DFT results

* tetragonal Pb3SnSe4 (space group No. 139), (100) face, 15.2 Å thick: DFT (PBEsol) (remark: doubtful) surface energy per unit area 0.2 J/m2
* KSrBr3 (space group Cmcm), (110) surface, 12.6 Å film: DFT (PBEsol) calculated minimum direct energy gap 3.927 eV
* AgZnPO4 (space group I-4): hybrid DFT (HSE06) cell volume per atom 14 A^3/atom [experiment: AgZnPO4 (P21/c): volume 14.08 Å³/atom (296 K, diffraction)]
* Ti3MnCo4 (space group Im-3m): DFT (PBEsol) magnetic moment per atom 0.8 μB per atom
* tetragonal Pt9ZnIn2 (space group No. 123): hybrid DFT (HSE06) DOS near E_F (about ±0.4 eV) 0.556 states/eV per atom
* monoclinic TiPt2Zn2 (space group No. 12), (001) face, 13.3 Å thick: hybrid DFT (HSE06) calculated E_g 0.0 eV
* tetragonal ScHfCo2 (space group No. 123), (110) face, 6.6 Å thick: DFT (LDA) largest local magnetic moment (spin contribution) 0.003 Bohr magnetons
* monoclinic Hf3SnS8 (space group No. 10), La atom occupying a Hf lattice site (La_Hf) (site 1 of 2), 1 of 6 replaced: DFT (PBEsol) (remark: doubtful) total spin moment per cell 0.291 Bohr magnetons, largest local magnetic moment (spin contribution) 0.070 Bohr magnetons
* D022 VAl3 (space group No. 139), Sc atom occupying a vanadium lattice site (Sc_V), 1 of 9 replaced: LAK DOS near E_F (about ±0.4 eV) 0.277 states/eV per atom
* Pt2In3 (space group P-3m1), Na substituting for In (6-fold site), 1 in 18: hybrid DFT (HSE06) (remark: doubtful: it includes the strain energy of another functional's geometry) substitution energy 0.5 eV
* hexagonal Ti4AlAsN2 (space group No. 187), neutral native Al interstitial (Al_i), vs. pure elements, 32 atoms/cell: SG4 (remark: doubtful: it includes the strain energy of another functional's geometry) defect formation enthalpy ΔH_f 1.9 eV
* tetragonal Cs2N3Br (space group No. 127), (100) face, 12.5 Å thick: HSEsol IP 5.8 eV